Calculated properties

HSE gives orthorhombic K₂TiO₃ (Imm2) a calculated lowest direct bandgap of 4.999 eV.
LDA gives Zr5S2Se6Te2 (P3m1) a near-Fermi-level density of states (DOS, window half-width ≈ 0.4 eV) of 0.278 states/eV per atom.
r²SCAN predicts that monoclinic ordered Cs₀.₅Rb₀.₅HSe (Pm) has a formation energy from the elements of -0.83 eV atom⁻¹.
LDA gives rhombohedral NaAgPbSnCl₆ (R3) a directional harmonic mean hole mass ⟨1/mh*⟩⁻¹ of 4.545 m_0.
HSE gives tetragonal YAg₂Si₂ (I4/mmm) a volume of 18.4 Å^3/atom.
rigid-ion Morse (force field) predicts that cubic BaMg₃O₄ (Pm3̄m) has a volume of 13.3 Å^3/atom.
PBEsol+D3(BJ) predicts that In5AlP2As4 (R3) has a formation energy from the elements of -0.18 eV atom⁻¹.
r2SCAN+rVV10 predicts that rhombohedral CuSc₂O (R3m) has a near-Fermi-level density of states (DOS, window half-width ≈ 0.2 eV) of 0.667 states/eV per atom and a mean carrier speed at the Fermi energy of 2.343 10⁵ m/s.
GGA-PBEsol gives trigonal Nb₄CN₃ (P3̄m1) a volume of 10.6 Å^3/atom.
r²SCAN predicts that triclinic ordered Cs₀.₂₅K₀.₇₅HO (P1) has a B0 of 23 GPa.
HSE gives monoclinic RaSe₂ (C2/c) (on the lattice of RaS2) a calculated electronic band gap of 1.65 eV.
LDA predicts that MgAu2F8 (C2/m) has an electron effective mass of 1.17 m_0.
BLYP predicts that hexagonal Sc₂O₃ (P6₃/mmc) (on the lattice of In2O3) has a calculated electronic band gap of 2.78 eV. Experiment gives unstrained Sc2O3 (cubic, Ia-3) a band gap of 6.0 eV.
r²SCAN gives Cd2Au3Si (R-3m) a formation energy from the elements of -0.01 eV atom⁻¹.
GGA-PBEsol predicts that KAuF6 (R-3) (remark: without LO-TO splitting) has a highest optical phonon frequency at Γ of 615 cm^-1.
r2SCAN+rVV10 predicts that Sn3Se2I2 (C2/m) (on the lattice of Sn3S2I2) has a calculated lowest direct bandgap of 0.634 eV.
r²SCAN gives orthorhombic Mg₃Rh₂Cu (Cmmm) a near-Fermi-level density of states (DOS, window half-width ≈ 0.2 eV) of 0.213 states/eV per atom.
optB88-vdW predicts that L10 CoPd has a net magnetic moment μ of 1.10 μB per atom. Measurements on CoPd (phase not stated) find a saturation moment per atom of 1.16 μB.
SOGGA predicts that tetragonal LaIrGa₃ (I4mm) (on the lattice of LaNiGa3) has a near-Fermi-level density of states (DOS, window half-width ≈ 0.2 eV) of 0.538 states/eV per atom.
HSE predicts that fluorite-type PtSn₂ has a near-Fermi-level density of states (DOS, window half-width ≈ 0.2 eV) of 0.258 states/eV per atom and a mean carrier speed at the Fermi energy of 11.09 10⁵ m/s.
SevenNet-l3i5 (machine-learned potential) predicts that orthorhombic SrO₂ (Cmcm) (remark: doubtful: it relaxed to a cell whose proportions differ from the given one's by over 8%) has a volume of 17.6 Å^3/atom. In the lab, SrO2 (I4/mmm) shows a volume of 13.76 Å³/atom (diffraction).
LDA (VWN) predicts that orthorhombic ordered Sn₀.₂₅Si₀.₇₅ (Cmcm) has a calculated electronic band gap of 0.16 eV.
MACE-MPA-0 (machine-learned potential) gives trigonal Sc₃Te₂Se (P3̄m1) a lowest optical phonon frequency at Γ (imaginary shown as negative) of 80.75 cm^-1.
PET-OMat-S+D3(BJ) (machine-learned potential) gives tetragonal ordered SrS₀.₅Se₀.₅ (P4/mmm) (-1.5% biaxial strain in the (110) plane) a volume of 27.7 Å^3/atom.